{"compound": "titanium vanadium oxide (TiVO4)", "space_group": "Pc", "system": "+3% isotropic strain within the (010) plane", "method": "PET-OMat-S (machine-learned potential)", "volume [Å^3/atom]": 10.9}
{"compound": "Hf-Mo-Ga compound Hf6MoGa2", "space_group": "P-62m", "method": "PET-OMat-S (machine-learned potential)", "minimum optical phonon frequency ω_min at the Γ point (imaginary modes negative) [1/cm]": 53.68}
{"compound": "rubidium bismuth oxide (RbBiO2)", "space_group": "R-3m", "method": "SCAN", "volume [Å^3/atom]": 18.5}
{"compound": "tin tetrachloride (SnCl4)", "space_group": "P2/c", "method": "rev-vdW-DF2", "volume [Å^3/atom]": 27.2}
{"compound": "cesium vanadium molybdenum oxide (CsVMo2O8)", "space_group": "P-3m1", "method": "r2SCAN", "highest spin magnetic moment among all atomic sites [Bohr magnetons]": 1.686}
{"compound": "cesium gold indium bromide (Cs2AuInBr6)", "space_group": "Fm-3m", "method": "PBE", "minimum optical phonon frequency ω_min at the Γ point (imaginary modes negative) [1/cm]": -35.31}
{"compound": "WSSe", "space_group": "P-3m1", "system": "+0.75% strain applied along the [11-20] axis", "method": "LDA", "calculated smallest direct gap [eV]": 1.654, "experiment": "WSSe (alloy, P63/mmc): optical gap = 1.77 eV (1 layer, micro-photoluminescence peak)"}
{"compound": "CdZn9", "space_group": "Amm2", "system": "at 7.5 GPa", "method": "r2SCAN", "distance from Cd to its farthest first-shell neighbor [Å]": 2.878, "ΔV/V [%]": -6.959}
{"compound": "Na2PdC2", "space_group": "P-3m1", "system": "+1% biaxial strain in the (0001) plane", "method": "PBEsol", "average electron effective mass [m₀]": 0.21}
{"compound": "rutile SnO2", "space_group": "P42/mnm", "system": "-3% uniaxial strain along [001]", "method": "rigid-ion Morse (force field)", "minimum optical phonon frequency ω_min at the Γ point (imaginary modes negative) [1/cm]": 169.3}
{"compound": "PbSrHfSnO6", "space_group": "Pmmm", "system": "pressurized to 3 GPa", "method": "vdW-DF-cx", "remark": "doubtful", "harmonic average of the effective mass of holes over crystal directions [m₀]": 1.562}
{"compound": "germanium monosulfide (GeS)", "system": "nanosheet", "method": "PET-OMat-S (machine-learned potential)", "average in-plane Young's modulus Y2D [N/m]": 22.09}
{"compound": "gallium aluminum antimonide (GaAl5Sb6)", "space_group": "Cm", "method": "HSE06@PBE", "calculated smallest direct gap [eV]": 1.429}
{"compound": "CdZnSSe", "space_group": "P3m1", "method": "CHGNet 0.3.0 (machine-learned potential)", "volume [Å^3/atom]": 24.9}
{"compound": "ZnSnGe2O7", "space_group": "C2", "method": "LDA", "harmonic average of the effective mass of holes over crystal directions [m₀]": 2.399}
{"compound": "Au-Ga compound AuGa3", "space_group": "Pm-3n", "method": "PBE", "volume [Å^3/atom]": 18.6}